DFT results

| formula | symmetry | system | theory | remark | result | measured |
|---|---|---|---|---|---|---|
| Na3TlF6 | #146 | gap: HSE06, wavelength: 589, thickness: 500 | an independent-particle absorption spectrum (r2SCAN, shifted to HSE06's gap) | - | calculated energy of the absorption threshold above the fundamental gap 0.40 eV; polarization-dependent absorption edge shift 0.07 eV | - |
| Li2In | #63 | - | linear response in PBEsol | - | λ_e-ph 0.39 | - |
| Ra5Ba | Cmmm | - | r²SCAN | - | V/N 71.2 Å³ per atom | - |
| LuMgNiIn4 | P4/mmm | - | r²SCAN | - | V/N 21.3 Å³ per atom | - |
| CaNH (calcium imide) | #62 | - | r²SCAN | - | density 2.68 g/cm^3; E_hull (compound itself excluded from the hull) 32 meV atom⁻¹; atomization energy per atom 3.96 eV/atom | - |
| calciotantite (CaTa4O11) | - | - | r²SCAN | - | high-frequency relative permittivity 4.74; min ω_opt(Γ) 63 cm⁻¹; highest zone-centre vibrational frequency including the LO shift 908 cm⁻¹; average frequency ω_avg of the polar lattice vibrations 167 cm⁻¹ | - |
| PaZrTc2 | #225 | - | r2SCAN, quasi-harmonic to first order | - | mean linear thermal expansion coefficient at 300 K from r2SCAN 6.1 ×10⁻⁶ K⁻¹; r²SCAN mean coefficient of linear thermal expansion (CLTE) between 300 and 1000 K 6.2 ×10⁻⁶ K⁻¹; r2SCAN Grüneisen parameter γ at 300 K 1.43 | - |
| Ba2PtIrN2 | #47 | - | r²SCAN | - | phonon-limited resistivity at 300 K along the most conductive direction (r2SCAN) 3.48 uOhm cm; ratio of the largest to the smallest principal resistivity calculated with r2SCAN 11.50; Ziman resistivity ρ_e-ph at T = 77 K (r²SCAN) 0.73 uOhm cm; temperature coefficient of the phonon-limited resistivity at 300 K in r2SCAN 0.451 % per K; electron transport lifetime τ_tr at 300 K (Drude model, r2SCAN) 42.5 fs; r2SCAN plasma frequency 4.70 eV | - |
| K3Ag3Sb2 | #166 | - | r2SCAN+rVV10 | - | ΔH_f -0.40 eV/atom | - |
| Li2IrPt | #187 | - | r²SCAN | - | ΔH_f -0.44 eV/atom | - |
| beta-Li2ZrCl6 | C2/m | - | r2SCAN+rVV10 | without LO-TO splitting | ω_max(Γ) 351 cm⁻¹ | - |
| BaSrNH | #160 | - | r2SCAN+rVV10 | - | orientation-averaged dn/dp 21.85 10⁻³ per GPa; max. stress optical coefficient (SOC) 28.97 per TPa; largest longitudinal-mode acousto-optic figure of merit 31.66 10⁻¹⁵ s³/kg; max. Brillouin FOM (n⁷p²/ρv) 1360 10⁻⁹ m² s/kg | - |
| ordered Mg3.5Hg0.5Ta2O9 | #143 | - | r²SCAN | - | ΔH_f -2.90 eV/atom | - |
| AgNbO3 (silver niobate) | #26 | - | DD-r2SCANH with spin-orbit coupling | - | calculated electronic band gap 3.41 eV | AgNbO3 (Pbcm): band gap = 2.8 eV (polycrystal, UV-vis absorption) |
| YSiB3O8 | P21/c | - | r²SCAN | - | ΔH_f -2.98 eV/atom | - |
| Pb2CoTaO6 | #225 | - | r2SCAN+U | - | density 10.38 g/cm^3; E_hull (compound itself excluded from the hull) 107 meV atom⁻¹ | - |